According to GGA-PBEsol, orthorhombic potassium scandium hafnium oxide KScHf$_{2}$O$_{6}$ in No. 38 has a volume of 13.5 Å3/atom.
According to SevenNet-0 (machine-learned potential), CuSnAl2S5 in P3m1 (remark: doubtful: it includes the strain energy of another functional's geometry) has an E$_{form}$ of -0.61 eV atom⁻¹.
At the PET-MAD-S 1.6 (machine-learned potential) level, monoclinic ordered Si$_{0.5}$Ge$_{0.5}$ in No. 8 (biaxially strained by -3% in the (010) plane, cell otherwise fixed) shows an E$_{strain}$ of 24.08 meV atom⁻¹ and an average in-plane stress (σ$_{xx}$ + σ$_{yy}$)/2 (tensile > 0) of -6.499 GPa.
In experiments on TeZn (P63mc), the band gap is 2.3 eV (nanostructure, micro-photoluminescence of single nanowires at room temperature). According to PBEsol+D3(BJ), hexagonal TeZn in No. 186 has a theoretical band gap of 1.30 eV.